DFT results

We ran PBE on a (0001)-oriented surface of beta-N4Sn3 (3.5 Å thick film) and found that its electron affinity is 4.91 eV. We ran MACE-MPA-0+D3(BJ) (machine-learned potential) on Al2GaO12Tl3Zn3 in Cm and found that its bulk modulus is 150 GPa. We ran PBEsol on HfSi8Ti2Zr in Cm and found that its density of states within about 0.4 eV of the Fermi level is 0.284 states/eV per atom and its energy of mixing from HfTiSi4 and ZrTiSi4 in the Amm2 structure is 0.125 meV/atom. When a neutral oxygen-site vacancy (site 2 of 2) in HfO8Si2Zr in I-4m2 (simulation box of 36 atoms) is calculated with PBE, the mean outward shift of the defect site's first shell of neighbours is -0.210 Å and the largest shift of a host atom is 0.217 Å. When a sheet of Sb4S3Se3 in Pmc21 (1 layer) is calculated with PBE+D3(BJ), the cleavage energy is 0.62 J/m². Experimentally, EuS (cubic, Fm-3m) has a work function of 3.3 eV. We ran r2SCAN on the (110) surface of EuS in Fm-3m (6.1 Å film) (remark: doubtful) and found that its work function is 2.55 eV. When TiV3O8 in Immm is calculated with PBE, the energy of formation is -2.49 eV per atom. When a (100)-oriented surface of CuMn2Sn in Ama2 (8.6 Å thick film) is calculated with rev-vdW-DF2, the net moment is 1.36 μB per atom. When a (111)-oriented surface of alpha-Ge (d_slab = 13.1 Å, hydrogen termination) is calculated with PBE, the ionization potential is 3.93 eV. When a (11-20)-oriented surface of CSnZr2 MAX phase in P63/mmc (6.7 Å thick film) is calculated with PBE, the density of states within about 0.2 eV of the Fermi level is 0.671 states/eV per atom. When a (11-20)-oriented surface of CSiV2 in R-3m (8.6 Å thick film) is calculated with PBEsol, the mean distance to the nearest neighbour is 2.109 Å, the distance between the film's outermost nuclei is 7.346 Å and the shortest distance between two atoms is 1.940 Å. We ran PBEsol on NiIn2 in I4/mcm (remark: doubtful) and found that its density of states within about 0.2 eV of the Fermi level is 0.468 states/eV per atom. When a neutral O interstitial in Al in Fm-3m (27-atom cell) is calculated with r2SCAN, the density of states within about 0.4 eV of the Fermi level is 0.356 states/eV per atom. In the lab, undoped O2Si (P42/mnm) shows an optical gap of 8.75 eV (single crystal, 290 K, optical absorption threshold). We ran PBEsol on the neutral oxygen self-interstitial in stishovite (O2Si) in P42/mnm (simulation box of 24 atoms) and found that its calculated widest gap near the Fermi level is 5.246 eV and its calculated gap between filled and empty levels is 5.246 eV. We ran PBEsol on a neutral strontium-site vacancy in HfO6Sr2Ti in I4/m (30-atom supercell, referenced to the pure elements) and found that its defect formation energy is 8.92 eV. When a (100)-oriented surface of PSn in I4mm (9.7 Å thick film) is calculated with PW91, the work function is 4.80 eV. We ran PET-MAD-S 1.6+D3(BJ) (machine-learned potential) on a (001)-oriented surface of rocksalt NSc in Fm-3m (13.5 Å thick film) and found that its surface energy is 1.82 J/m². We ran MACE-MPA-0 (machine-learned potential) on a (100)-oriented surface of FeMnNi2 in I-4m2 (7.0 Å thick film) (remark: not the ground state) and found that its surface energy is 2.35 J/m². When oxygen on the nitrogen site (next to 6 Nb) in N4Nb3Ta in P-6m2 (O doping level: 25%) is calculated with LDA, the density of states within about 0.4 eV of the Fermi level is 0.365 states/eV per atom. We ran PBE on a (001)-oriented surface of rutile GeO2 in P42/mnm (7.2 Å thick film) and found that its electron affinity is 6.34 eV. As measured, MgO (Fm-3m) has a band gap of 7.77 eV (reflectance). We ran r2SCAN0 on MgO in Fm-3m and found that its calculated widest gap near the Fermi level is 7.920 eV and its calculated gap between filled and empty levels is 7.920 eV. We ran HSE06+D3(BJ)-ATM on a (11-20)-oriented surface of LaN5Y4 in R-3m (3.5 Å thick film) and found that its electron affinity is 1.52 eV. In experiments on CoFe (Pm-3m), the volume is 11.66 Å³/atom (diffraction). When CoFe in Cmme is calculated with WC, the volume is 11.0 Å³ per atom. When a (100)-oriented surface of NbO2 in C2/m (18.5 Å thick film) is calculated with PBE, the mean distance to the nearest neighbour is 1.930 Å, the distance between the film's outermost nuclei is 18.14 Å and the shortest distance between two atoms is 1.790 Å.